DFT results

ordered In0.5Ga0.5N in R3m, no. 160 by HSE06 -> computed minimum direct energy gap 1.027 eV [measured: In0.5Ga0.5N (alloy, wurtzite, P63mc): band gap = 1.75 eV (film, 295 K, optical absorption)]